| crystal | space group | system | functional | result | expt. |
|---|---|---|---|---|---|
| Ca3In2As4 | Pnnm | - | r2SCAN+rVV10 | DOS effective mass of electrons mde 0.11 m_e; effective electron mass mn* in the direction of lowest mass 0.11 m_e; largest principal value of the conduction-band effective mass tensor 0.15 m_e; CB to CB+1 separation ΔE at the CBM k-point 0.24 eV; hole density-of-states effective mass 0.35 m_e; mh* along the lightest direction 0.13 m_e | - |
| SrPtCd | No. 189 | - | LDA | volume per atom 22.5 A^3/atom | SrPtCd (Pnma): volume = 24.41 Å³/atom (298 K, diffraction) |
| B1 YN | - | - | HSE | computed smallest direct band-gap energy Eg,dir 1.54 eV | smallest direct gap = 1.45 eV (powder, optical absorption edge) |
| LaPd2Ge | No. 166 | - | r²SCAN | volume per atom 20.8 A^3/atom | - |
| LaICl2 | No. 11 | - | r²SCAN | electronic dielectric constant 4.30 | - |
| K2PbS2 | No. 164 | - | HSE | computed smallest direct band-gap energy Eg,dir 2.87 eV | - |
| Cs4PtAu3 | No. 12 | wavelength: 1064, thickness: 10 | PBEsol, from the optical spectrum | plasma frequency of the Drude term 3.08 eV | - |
| KAlO2 | Ima2 | - | r2SCAN+rVV10 | D_calc 2.86 g/cc; signed distance to the hull of all other phases (positive above) 12 meV/atom; E_coh 5.43 eV atom⁻¹ | - |
| SnGeO3 | P-31m | - | r²SCAN | DOS effective mass of electrons mde 0.77 m_e; effective electron mass mn* in the direction of lowest mass 0.60 m_e; largest principal value of the conduction-band effective mass tensor 0.65 m_e; CB to CB+1 separation ΔE at the CBM k-point 2.01 eV; hole density-of-states effective mass 2.06 m_e; mh* along the lightest direction 1.25 m_e | - |
| BaBeF4 | No. 88 | - | r²SCAN | computed smallest direct band-gap energy Eg,dir 8.55 eV | - |
| TlI3 | No. 12 | - | an optimally tuned hybrid with spin-orbit coupling | computed band gap 1.64 eV | - |
| HfTiNi | No. 46 | - | r²SCAN | D_calc 9.74 g/cc; E_coh 5.53 eV atom⁻¹; DOS(EF) 0.683 per eV per atom | - |
| SrZrN2 | No. 194 | - | r2SCAN, of the electrons alone, at long wavelengths | refractive index n 2.950; linear birefringence 0.054 | - |
| BaGeSe3 | Cmc21 | - | r2SCAN+rVV10 | volume per atom 28.8 A^3/atom | - |
| BiInMoO6 | No. 29 | - | r²SCAN | max. thickness-shear k² 21.3 %; highest e31,f of a substrate-clamped film 1.35 C m⁻²; maximum piezoelectric energy-harvesting FOM (e31,f)²/(ε_0ε_r) 7.0 GPa | - |
| NaSbP2S6 | No. 4 | - | G0W0 with spin-orbit coupling | computed band gap 3.41 eV | - |
| NaTi3N4 | No. 166 | - | phonons alone in PBEsol, at 300 K | electron λ_mfp(300 K) 1.1 nm | - |
| Ge7SiAs8Se8 | Fdd2 | - | HSE | computed band gap 2.30 eV | - |
| ZnGaON | No. 156 | - | r²SCAN | D_calc 5.93 g/cc; signed distance to the hull of all other phases (positive above) -9 meV/atom; E_coh 4.14 eV atom⁻¹ | - |
| NbBrCl3 | No. 12 | - | r2SCAN+rVV10 with independent particles and HSE06's gap | IPA optical dielectric constant 5.18; photovoltaic efficiency limit for an absorber thickness of 500 nm 11.1 %; optical absorption coefficient α at 589 nm 0.74 per μm | - |
| Li2RhSb | No. 216 | - | PBEsol, at 300 K with vibrations | PBEsol volume at 300 K including vibrational effects 15.05 A^3/atom | - |
| ZrBeB | No. 194 | - | isotropic Eliashberg theory in PBEsol | isotropic Migdal–Eliashberg critical temperature 0.7 K | - |
| LiBaAlSb2 | No. 119 | - | r²SCAN | enthalpy of formation -0.84 eV atom⁻¹ | - |
| ordered Ga0.2Al0.8N | No. 156 | - | r²SCAN | enthalpy of formation -1.42 eV atom⁻¹ | - |